Calculated properties

CoNiO2 (R-3m), F substituting for O, 12.5% F | PBE+U (remark: not the ground state; doubtful) | DOS within ~0.4 eV of EF: 0.041 states/eV per atom | spin polarization near EF: -93.74 % | total spin moment ms of the cell: 19 μB | largest local magnetic moment (spin contribution): 2.642 μB
AlCu₂GaO₄ (P3̄m1), neutral Al-site vacancy (V_Al), relative to the pure elements, supercell of 32 atoms | DFT-PBEsol | defect formation enthalpy ΔHf: 9.58 eV
WO3 (Cmcm) | DFT (r2SCAN) | cell volume per atom: 14.0 Å³ per atom [experiment: WO3 (P21/c): volume 13.22 Å³/atom (diffraction)]
BaBiSb₅Sr (P4/mmm) | DFT-PBEsol | heat of formation: -0.46 eV/atom
Na2TaNbO6 (P4/m) | DFT-PBE (remark: doubtful) | electron band mass: 0.44 mₑ
Li2AgSn (Fm-3m) | revPBE (remark: doubtful: it includes the strain energy of another functional's geometry) | heat of formation: -0.24 eV/atom
Fe (Fm3̄m), (111) surface, 11.8 Å thick layer | DFT (LDA) (remark: doubtful) | DOS within ~0.2 eV of EF: 1.885 states/eV per atom
chalcopyrite AgInSe₂ | SevenNet-0 (machine-learned potential) | largest normal-mode wavenumber at the simulation cell's Brillouin-zone center: 185.8 cm-1
FeNi (R3̄m), (112̄0) surface, 3.8 Å thick layer | DFT-PBE | mean nearest-neighbour (NN) spacing: 2.377 Å | slab thickness between the outermost nuclei: 2.350 Å | minimum distance between any two atoms: 2.309 Å
CeCu₂GeSi (I4mm), (100) surface, 4.1 Å thick layer | PBE+D3 | DOS within ~0.2 eV of EF: 1.409 states/eV per atom | spin polarization near EF: 71.32 % | largest local magnetic moment (spin contribution): 0.815 μB
AgInTe₂ (P4̄2₁m) | DFT (r2SCAN) | DOS within ~0.2 eV of EF: 0.197 states/eV per atom
HgSSeZn (R3m), (112̄0) surface, 8.3 Å thick layer | MACE-MPA-0 (machine-learned potential) | surface energy per unit area: 0.22 J/m²
Al₂AsIn₂PSb₂ (Pm) | DFT-PBE | polycrystalline longitudinal sound velocity: 4.335 km/s | transverse wave speed cT in a polycrystalline solid: 2.416 km/s | θD from the mean sound velocity: 261.1 K
HfPt2S6, sheet | DFT-PBE | EA: 4.64 eV
Ni₅Pd₂ (C2/m), (100) surface, 4.2 Å thick layer | revPBE | magnetic moment: 0.62 μB/atom
GeSi (P3m1), P at the Ge position (P_Ge), 1 of 18 replaced | DFT (r2SCAN) | a-axis lattice constant: 3.908 Å | c-axis length: 6.391 Å | average distance from the dopant site to its 4 nearest neighbors: 2.351 Å | change in average atomic volume: -0.794 %